Ni2FeO4 (space group Fd-3m) / r²SCAN / net magnetization 0.29 μ_B/atom
cubic ZrRh₂ (space group Fd3̄m) / r²SCAN / formation energy -0.64 eV/atom
monoclinic Ir₃Se₅I (space group Cm) / the learned potential PET-MAD, at its own relaxed structure and not DFT's / equilibrium volume predicted by a machine-learned interatomic potential 20.94 Å³ per atom / formation energy from a machine learning potential at its own optimized geometries -0.309 eV/atom / MLIP energy above competing phases (MLIP-relaxed structures) 69 meV atom⁻¹
cubic MgTa₃C₄ (space group Pm3̄m) / GGA-PBEsol / formation energy -0.37 eV/atom
defect chalcopyrite MnGa₂Se₄ / r2SCAN+rVV10 / maximum atomic magnetic moment μ_max 4.28 μB / Js 0.00 T; vs experiment: ordered moment = 4.8 μB (for Mn, neutron powder diffraction at 4.2 and 3 K)
NiFe3F8 (space group P-3m1) / r2SCAN+U / crystal density 4.45 g cm⁻³ / ΔE vs. competing phases 80 meV atom⁻¹
rhombohedral Nb₉B₂C₈ (space group R3̄m) / r²SCAN / net magnetization 0.00 μ_B/atom
Sr2MnFeO6 (space group C2/m) / r²SCAN / crystal density 5.37 g cm⁻³ / ΔE vs. competing phases 12 meV atom⁻¹ / cohesive energy 5.30 eV/atom
tetragonal OsGaAl₂ (space group P4₂/mnm) / GGA-PBE / net magnetization 0.00 μ_B/atom
hexagonal UOs (space group P6₃/mmc) / r²SCAN / maximum atomic magnetic moment μ_max 2.04 μB / Js 0.57 T / spin polarization ratio at the Fermi energy (absolute value) 49 % / energy advantage of parallel spin alignment over the best alternative arrangement 51 meV per magnetic atom
Ti3Al (space group P63/mmc) / r²SCAN / crystal density 4.28 g cm⁻³ / cohesive energy 4.71 eV/atom / density of states at the Fermi level 0.528 per eV per atom; vs experiment: density = 4.216 g/cm³ (X-ray density)
orthorhombic SrYbHf₂O₆ (space group Pmc2₁) / r²SCAN / calculated Eg 0.61 eV
tetragonal ZnAs₂ (space group I4₁22) / r2SCAN+rVV10 / formation energy -0.13 eV/atom; vs experiment: ZnAs2 (P21/c): formation enthalpy = -7.6 kcal/mol (298 K)
monoclinic Cu₂GaI₅ (space group C2) / HSE06+D3 / net magnetization 0.00 μ_B/atom
K2LaTa2O7 (space group I4/mmm) / r²SCAN / formation energy -3.00 eV/atom
cubic EuAl₂ (space group Fd3̄m) / r²SCAN / B0 61 GPa
NaBiMn2O6 (space group R-3) / r²SCAN / formation energy -1.83 eV/atom
cubic MgCo₇ (space group Im3̄m) / r²SCAN / formation energy 0.06 eV/atom
monoclinic SnPSe₃ (space group P2₁/c) / GGA-PBE / crystal density 4.71 g cm⁻³ / ΔE vs. competing phases -10 meV atom⁻¹ / cohesive energy 3.16 eV/atom; vs experiment: density = 5.056 g/cm³ (single crystal, calculated from X-ray cell)
tetragonal RhOCl₂ (space group P4₂/mcm) / r2SCAN+rVV10 / maximum spin polarization of the current over all directions 99 % / maximal altermagnetic spin-splitting energy 0.89 eV / average altermagnetic (AM) splitting of opposite-spin bands 0.182 eV / E(lowest non-altermagnetic order) − E(lowest altermagnetic order) 0.0 meV per magnetic atom
hexagonal ZrCu₂ (space group P6/mmm) / r²SCAN / formation energy -0.16 eV/atom
monoclinic NaFePd₂O₆ (space group C2/m), compare: mixture / PBE against the same mixture / PBE energy relative to the mixture of competing phases 16 meV atom⁻¹
monoclinic NaLu₂NF₄ (space group C2/c) / r²SCAN / formation energy -3.33 eV/atom
tetragonal MgV₂Se₄ (space group I4₁/amd) / r²SCAN / crystal density 4.68 g cm⁻³ / ΔE vs. competing phases 62 meV atom⁻¹ / cohesive energy 4.10 eV/atom
orthorhombic Co₂Ge (space group Pnma) / GGA-PBE / formation energy -0.13 eV/atom
KNa2Hg3Sb3 (space group P-62m) / HSEsol / formation energy -0.30 eV/atom
Sr2CrSbO6 (space group C2/m) / r²SCAN / formation energy -2.56 eV/atom
tetragonal RbLi₂CuS₂ (space group I4/mmm) / HSE / calculated Eg 3.82 eV
orthorhombic VNiB (space group Pnma) / r²SCAN / formation energy -0.58 eV/atom
hexagonal TlNiCl₃ (space group P6₃/mmc) / r2SCAN+rVV10 / volume 23.0 Å³ per atom
hexagonal ZrNbBe₂B₂ (space group P6₃/mmc) / r²SCAN / B0 203 GPa
schiavinatoite (NbBO₄) / r²SCAN / volume 8.9 Å³ per atom; vs experiment: volume = 8.81 Å³/atom (diffraction)